monoclinic IrPt3Ge4 [#6]; GGA-PBE; volume 16.7 Å³ per atom
rhombohedral ordered Si0.25Ge0.75 [#160]; PET-OMAD-S (machine-learned potential); volume 22.0 Å³ per atom
Sr2ZrTiO6 [P4mm]; GGA-PBEsol; volume 13.1 Å³ per atom
delta-AuSn [#194]; GGA-PBEsol; volume 22.5 Å³ per atom [measured: volume 22.35 Å³/atom (diffraction)]